Simulation summary

mBEEF predicts that orthorhombic ZnRh<sub>2</sub>Ba<sub>2</sub> (space group Immm) (remark: doubtful: it includes the strain energy of another functional's geometry) has a ΔE relative to R-3m of 59.82 meV per atom.

DFT-PBEsol gives hexagonal HfBe<sub>2</sub> (space group P6/mmm) (+1.5% uniaxial strain along [11-20]) a N(E) within ~0.2 eV of E<sub>F</sub> of 0.550 states/eV per atom, an average electron speed at the Fermi level of 4.786 10⁵ m/s, an E<sub>strain</sub> of 2.002 meV per atom and an axial stress under uniaxial loading (tensile positive) of 3.382 GPa.

DFT (LDA) predicts that orthorhombic ScB<sub>3</sub>N<sub>4</sub> (space group Amm2) (Ima2 order) has a V/N of 7.8 Å^3/atom.

hybrid DFT (HSE06) predicts that orthorhombic TaTi<sub>3</sub>C<sub>3</sub> (space group Cmcm) (-0.8% biaxial strain in the (010) plane) has a N(E) within ~0.4 eV of E<sub>F</sub> of 0.270 states/eV per atom, an E<sub>strain</sub> of 2.461 meV per atom and an average in-plane stress (tensile positive) of -4.384 GPa.

DFT-PBEsol gives tetragonal Sn<sub>4</sub>GeTe<sub>5</sub> (space group I4) (+1% biaxial strain in the (001) plane) a calculated electronic band gap of 0.26 eV.

rev-vdW-DF2 predicts that trigonal VNbTaN<sub>3</sub> (space group P3m1) has a N(E) within ~0.2 eV of E<sub>F</sub> of 0.134 states/eV per atom.

DFT (r2SCAN) predicts that hexagonal MnSr<sub>3</sub>N<sub>3</sub> (space group P6<sub>3</sub>/m) has a V/N of 19.1 Å^3/atom.

DFT (r2SCAN) predicts that tetragonal V<sub>2</sub>KS<sub>2</sub>O (space group P4/mmm) (-0.8% biaxial strain in the (001) plane) has a V/N of 17.9 Å^3/atom.

DFT-PBEsol gives trigonal AuAgCe<sub>2</sub>Si<sub>2</sub> (space group P3m1) (-4.5% uniaxial strain along [1-100], other dimensions held) a net spin moment of 0.29 μB per atom.

hybrid DFT (HSE06) gives Ba4BiO6 (space group R-3c) (+1.2% biaxial strain in the (10-10) plane) a N(E) within ~0.4 eV of E<sub>F</sub> of 0.227 states/eV per atom, an E<sub>strain</sub> of 2.299 meV per atom and an average in-plane stress (tensile positive) of 1.567 GPa.

WC gives tetragonal Ni<sub>4</sub>Pt<sub>4</sub>Mo (space group I4/mmm) a calculated electronic band gap of 0.00 eV.

optB88-vdW predicts that Ta3NbO10 (space group Cm) (at 8 GPa) (remark: doubtful: the cell's symmetry or starting geometry may have kept it from a lower structure) has a directional harmonic mean hole mass ⟨1/m<sub>h</sub>*⟩⁻¹ of 2.621 m0.

WC predicts that rhombohedral MoCs<sub>3</sub>O<sub>3</sub>H<sub>3</sub> (space group R3) (+2% uniaxial strain along [1-100], other dimensions held) has a calculated electronic band gap of 2.76 eV.

hybrid DFT (HSE06) predicts that monoclinic Pd<sub>3</sub>Se<sub>4</sub> (space group C2/m) (-1.5% uniaxial strain along [100], other dimensions held) has a calculated electronic band gap of 0.00 eV.

As measured, unstrained Ta2Ba4O9 (P63/m) has a volume of 17.83 Å³/atom (diffraction). DFT (r2SCAN) predicts that 6H-Ta<sub>2</sub>Ba<sub>4</sub>O<sub>9</sub> (space group P6<sub>3</sub>/m) (-1.2% uniaxial strain along [1-100]) has a V/N of 17.7 Å^3/atom.

M06-SX gives trigonal PtHf<sub>3</sub>S<sub>8</sub> (space group P-3m1) a calculated direct band gap of 2.502 eV.

PET-OMat-S (machine-learned potential) gives cubic GaHf<sub>4</sub>S<sub>8</sub> (space group F-43m) a V/N of 22.0 Å^3/atom.

DFT-PBEsol predicts that monoclinic Cd<sub>3</sub>Ag<sub>2</sub>Au<sub>4</sub> (space group C2/m) has a lowest optical-branch frequency at the BZ center (negative for an imaginary mode) of 18.43 cm⁻¹.

vdW-DF-cx predicts that monoclinic ScRb<sub>2</sub>SbTe<sub>4</sub> (space group P2/m) has a V/N of 35.4 Å^3/atom.

DFT (r2SCAN) gives tetragonal Pb<sub>2</sub>TiCaO<sub>6</sub> (space group P4mm) (-0.75% biaxial strain in the (001) plane) a strain perpendicular to the (001) plane of 1.815 %.

EAM (force field) predicts that rhombohedral Ag<sub>2</sub>AuPt (space group R-3m) has a lowest optical-branch frequency at the BZ center (negative for an imaginary mode) of 38.01 cm⁻¹.

hybrid DFT (HSE06) gives orthorhombic CuNiLa<sub>2</sub>Si<sub>4</sub> (space group Amm2) (remark: doubtful: it includes the strain energy of another functional's geometry) a formation energy per atom of -0.77 eV atom⁻¹.

DFT-PBEsol predicts that V2MoPb (space group Ama2) has a formation energy per atom of 0.20 eV atom⁻¹.

DFT-PBEsol predicts that monoclinic CuAg<sub>4</sub>Co<sub>3</sub> (space group P2/m) (+1.5% biaxial strain in the (001) plane) has a V/N of 14.0 Å^3/atom.

HSE06+D3(BJ) gives rhombohedral Pd<sub>3</sub>SeS<sub>5</sub> (space group R3) (+1% biaxial strain in the (0001) plane) a N(E) within ~0.2 eV of E<sub>F</sub> of 0.205 states/eV per atom.

WC predicts that tetragonal PbBa<sub>4</sub>O<sub>5</sub> (space group I4) (on the lattice of Sr4PbO5) has a calculated direct band gap of 2.051 eV.

DFT (r2SCAN) gives monoclinic CoAl<sub>7</sub>MoW<sub>2</sub> (space group Cm) a lattice constant a of 9.105 Å, a unit-cell parameter b of 3.656 Å, a lattice parameter c of 9.773 Å, a crystallographic density D<sub>x</sub> of 7.439 g/cc, a ⟨d<sub>NN</sub>⟩ of 2.597 Å and an angle between the a and c axes of the conventional cell of 102.5 degrees.

DFT-PBEsol gives orthorhombic Al<sub>7</sub>Ti<sub>2</sub> (space group Fmmm) a Debye temperature from elastic constants of 538.0 K.

rev-vdW-DF2 gives trigonal As<sub>2</sub>PTe<sub>3</sub> (space group P-3m1) a N(E) within ~0.4 eV of E<sub>F</sub> of 0.224 states/eV per atom.

EAM (force field) gives TaMoFe4 (space group P-3m1) (+2.4% biaxial strain in the (0001) plane) an E<sub>strain</sub> of 16.17 meV per atom and an average in-plane stress (tensile positive) of 8.042 GPa.

DFT (r2SCAN) gives rhombohedral HfPbS<sub>3</sub> (space group R-3) (+2.25% shear strain between [11-20] and [0001]) a calculated electronic band gap of 1.47 eV.

Experiment gives unstrained SiO2 (amorphous, fused silica) a band gap of 8.9 eV. hybrid DFT (HSE06) predicts that β-cristobalite silica (space group I-42d) (+2.4% biaxial strain in the (100) plane) has a calculated electronic band gap of 7.29 eV.